We ran r2SCAN+rVV10 with independent particles and HSE06's gap, where absorption reaches 1 per μm on RbGeH3 [Pnma] (gap: HSE06, wavelength: 589, thickness: 500) and found that its optical absorption edge taken at α = 1 μm⁻¹ is 3.47 eV.

When VNi5Be2 [P4/mmm] is calculated with r2SCAN, the calculated density is 7.66 g/cm^3, the energy relative to competing phases is 32 meV/atom, the cohesive energy is 4.75 eV per atom and the electronic DOS g(E_F) is 0.62 per eV per atom.

As measured, BaP2O6 (P212121) has a volume of 14.08 Å³/atom (diffraction). We ran r2SCAN on BaP2O6 [Pc] and found that its mean atomic volume is 15 Å³/atom.

We ran r2SCAN+U on NiSiF6 [R-3] and found that its largest atom-resolved magnetic moment is 1.78 μ_B, its J_s is 0.27 T and its energy gain of the FM state over the most stable alternative spin configuration is 0.0 meV per magnetic atom.

When Zr6H7 [R3m] is calculated with LDA, the net spin moment is 0.0 Bohr magnetons per atom.

When NiThSe [P63/mmc] is calculated with r2SCAN, the calculated density is 10.52 g/cm^3, the energy relative to competing phases is 186 meV/atom, the cohesive energy is 5.45 eV per atom and the electronic DOS g(E_F) is 0.17 per eV per atom.

When RbK2As7 [P1] is calculated with r2SCAN+rVV10, the calculated density is 3.59 g/cm^3, the energy relative to competing phases is 14 meV/atom and the cohesive energy is 2.84 eV per atom.

When SiO2 (P3121) is measured, the volume is 12.58 Å³/atom (diffraction). When SiO2 [I-43m] is calculated with r2SCAN, the mean atomic volume is 19 Å³/atom.

When Zn4GaAsS4 [I-4] is calculated with r2SCAN, the net spin moment is 0.0 Bohr magnetons per atom.

When Co5S4Br2 [P-4m2] (transition: Néel) is calculated with r2SCAN+rVV10 fit to orders, the paramagnetic Curie temperature θ_p by total-energy mapping of magnetic orders is -989 K.

When RbGdTe2S [C2/m] is calculated with a learned potential, which relaxed it where DFT didn't, the MLFF-relaxed volume is 33.40 Å³/atom, the formation energy ΔE_f predicted by a machine-learned interatomic potential (MLIP) for its own relaxed structure is -1.399 eV per atom and the energy relative to competing phases after MLIP-only relaxation is 110 meV/atom.

When Tl2HfF6 [P-3m1] is calculated with r2SCAN, the calculated density is 7.51 g/cm^3 and the cohesive energy is 4.92 eV per atom.